Calculated properties

- Mn2AlB2 MAB phase, +1% uniaxial strain along [100]: PET-OMat-S (machine-learned potential) average volume per atom 9.1 Å³ per atom [experiment: unstrained Mn2AlB2 (Cmmm): volume 9.35 Å³/atom (diffraction)]
- Ru3Cu in Pmm2, no. 25: r²SCAN average volume per atom 13.2 Å³ per atom
- CoMnV2O7 in C2, no. 5, +1.5% uniaxial strain along [010]: PBEsol average volume per atom 11.8 Å³ per atom
- TaSn4S10 in P-3m1, -0.8% uniaxial strain along [1-100]: rVV10 average volume per atom 22.8 Å³ per atom
- As2STe2 in R3m, no. 160: revPBE+D3(BJ) average volume per atom 23.5 Å³ per atom
- CdSbS2Br in C2/m, no. 12, -1.5% uniaxial strain along [100]: PET-MAD-S 1.6 (machine-learned potential) average volume per atom 25.1 Å³ per atom [experiment: unstrained CdSbS2Br (C2/m): volume 24.56 Å³/atom (293 K, diffraction)]
- Cd5Se2Te3 in I-4m2, no. 119, at 4 GPa: bond-order (force field) average volume per atom 28.7 Å³ per atom
- LiSbS2 in C2/c, no. 15: PBE average volume per atom 21.3 Å³ per atom